First-principles data

GGA-PBEsol run on tetragonal NaZnAs (space group P4/nmm), (001) biaxial strain, ε = -0.75% finished: calculated electronic band gap = 0.4 eV
r²SCAN run on rhombohedral Au₅Sn (space group R32) finished: ρ_0λ along c = 14.84 10⁻¹⁶ Ω m²
PET-OMat-S (machine-learned potential) run on AlBP2 (space group R3m), -1% uniaxial strain along [11-20] finished: E(ε) − E(0) = 0.873 meV/atom, uniaxial stress σ (positive in tension) = -1.678 GPa
GGA-PBEsol run on monoclinic ordered Sc₀.₂₅Al₀.₇₅N (space group Cm) finished: calculated electronic band gap = 3.6 eV
GGA-PBEsol run on tetragonal ordered Ge₀.₂₅Si₀.₇₅ (space group P4̄m2), under +1.5% shear between [110] and [001] finished: E(ε) − E(0) = 1.022 meV/atom, τ = 1.058 GPa
GGA-PBE run on layered LiCoO₂ (space group R3̄m), external pressure of 10 GPa finished: volume = 8 Å3/atom; vs expt.: LiCoO2 (R-3m) at ambient pressure: volume 8.06 Å³/atom (diffraction)
GGA-PBE run on Nb₂SC MAX phase finished: average DOS within approximately ±0.2 eV of the Fermi level = 0.428 states/eV per atom
SCAN run on MgCdGe2O6 (space group R3) finished: CBM effective mass = 0.27 m_0